Simulation summary

revPBE+D3 run on Zn2MoO4(SeO3) in P2_1 (remark: D3 may have made this false) finished: lattice constant a = 5.173 Å, lattice constant b = 8.318 Å, lattice constant c = 7.267 Å, cell angle β = 98.92 degrees
revPBE run on hexagonal Pd2Si finished: lattice constant a = 6.548 Å, lattice constant c = 3.549 Å [lab value: a = 6.493 Å (Fe2P type)]
PBE run on tetragonal CsPb2Br5 in I4/mcm finished: lattice constant a = 8.607 Å, lattice constant c = 16.068 Å [lab value: a = 8.493, c = 15.179 Å (layered tetragonal, single crystal, 300 K, single-crystal XRD)]
HSE06 run on cotunnite-type ThS2 finished: lattice constant a = 7.248 Å, lattice constant b = 4.293 Å, lattice constant c = 8.608 Å [lab value: a = 7.267, b = 4.273, c = 8.615 Å (diffraction, on the paper's own axes)]
B3LYP run on α-Ti in P6_3/mmc finished: lattice constant a = 2.939 Å, lattice constant c = 4.656 Å [lab value: a = 2.951 Å (alpha, hcp, powder, XRD)]
r2SCAN+D3 run on rock-salt SrS in Fm-3m finished: lattice constant a = 6.010 Å [lab value: a = 6.02 Å (298 K)]
HSEsol run on Ca5(BO3)3F in Cm finished: lattice constant a = 8.067 Å, lattice constant b = 15.931 Å, lattice constant c = 3.506 Å, cell angle β = 100.72 degrees [lab value: a = 8.129, b = 16.051, c = 3.539 Å (diffraction structure determination, on the paper's own axes)]
r2SCAN+D3 run on BaSm2ZnO5 in Pnma finished: lattice constant a = 12.515 Å, lattice constant b = 5.790 Å, lattice constant c = 7.175 Å [lab value: a = 12.588, b = 5.812, c = 7.205 Å (diffraction, on the paper's own axes)]
r2SCAN+D4 run on Tl3PS4 in Pnma finished: lattice constant a = 8.833 Å, lattice constant b = 10.912 Å, lattice constant c = 9.076 Å [lab value: a = 8.733, b = 10.849, c = 8.959 Å (diffraction, on the paper's own axes)]
r2SCAN0 run on L12 FePd3 finished: lattice constant a = 3.854 Å [lab value: a = 3.854 Å (ordered AuCu3 type, 296 K, X-ray powder diffraction)]
revTPSS run on InBr3 in C2/m (remark: it relaxed far from the starting structure) finished: lattice constant a = 6.849 Å, lattice constant b = 11.864 Å, lattice constant c = 8.228 Å, cell angle β = 104.92 degrees [lab value: a = 6.646, b = 11.641, c = 6.633 Å (diffraction, on the paper's own axes)]
AM05 run on CrB in Cmcm finished: lattice constant a = 2.888 Å, lattice constant b = 7.768 Å, lattice constant c = 2.892 Å [lab value: a = 2.972, b = 7.865, c = 2.93 Å (powder, X-ray diffraction, on the paper's own axes)]
r2SCAN+rVV10 run on CeB4 in P4/mbm finished: lattice constant a = 7.166 Å, lattice constant c = 4.068 Å [lab value: a = 7.208, c = 4.091 Å]
BEEF-vdW run on PbVO3Cl in Pnma finished: lattice constant a = 10.732 Å, lattice constant b = 5.358 Å, lattice constant c = 7.612 Å [lab value: a = 10.022, b = 5.288, c = 7.171 Å (single crystal, 153 K, single-crystal X-ray diffraction, on the paper's own axes)]
revPBE+D3 run on tetragonal PbTiO3 in P4mm finished: lattice constant a = 3.888 Å, lattice constant c = 4.251 Å [lab value: a = 3.896, c = 4.136 Å (tetragonal perovskite type)]
r2SCAN0 run on chalcopyrite CuGaTe2 finished: lattice constant a = 6.033 Å, lattice constant c = 11.947 Å [lab value: a = 6.013, c = 11.93 Å (chalcopyrite, 298 K)]